First-principles data

| Compound | Symmetry | System | Functional | Remark | Result | experimental value |
|---|---|---|---|---|---|---|
| SnSrF6 | #225 | point defect Pb_Sn, 1 out of 4 | vdW-DF2 | - | calculated largest gap near EF 4.030 eV; calculated energy separation between the highest filled and lowest empty states 4.030 eV | - |
| Zn3ScMg | #11 | point defect Sc_i (q = 0), supercell size: 40 atoms, reference: pure elements | PBEsol | - | defect formation enthalpy ΔHf 1.56 eV | - |
| Ba5SrS5O | Cm | - | r2SCAN | - | E_f -2.44 eV per atom | - |
| GaIn2ScO6 | #8 | point defect V_In (q = 0) (site 2 of 2), supercell of 30 atoms | r2SCAN | - | average outward relaxation of the first-neighbor shell around the defect 0.110 Å; largest atomic shift in the host crystal 0.330 Å | - |
| triclinic CuWO4 | P-1 | - | HSE06 | not the ground state | calculated energy separation between the highest filled and lowest empty states 2.919 eV; maximum site-projected spin moment 0.781 μ_B | ordered moment 0.67 μB (for Cu) |
| Li3ScB2O6 | P21/c | Zn substituting for B, 1 in 8 | LDA | - | calculated largest gap near EF 4.302 eV; calculated energy separation between the highest filled and lowest empty states 0.219 eV | - |
| Nb2Mo3Se10 | Cm | - | MACE-MPA-0 (machine-learned potential) | doubtful: it includes the strain energy of another functional's geometry | E_f -0.74 eV per atom | - |
| inverse Heusler CoFe2Ge | - | - | N12 | - | density of states N(E) averaged over approximately EF ± 0.4 eV 0.698 states/eV per atom; DOS spin polarization near EF -11.10 %; maximum site-projected spin moment 2.569 μ_B | - |